C18H10S2 (P21/c): theory against experiment

Volume. Calculations give 10.3 Å³/atom with HSE06+D3(BJ), 10.02 Å³/atom with vdW-DF3-opt2, 10.27 Å³/atom with r²SCAN+D3(BJ), 10.26 Å³/atom with rVV10, 10.21 Å³/atom with r²SCAN+rVV10, 9.808 Å³/atom with PET-OMAD-S+D3(BJ) (machine-learned potential), 10.37 Å³/atom with r²SCAN+D4 and 9.553 Å³/atom with DFT-LDA. Measurements give 10.55 Å³/atom (120 K, diffraction).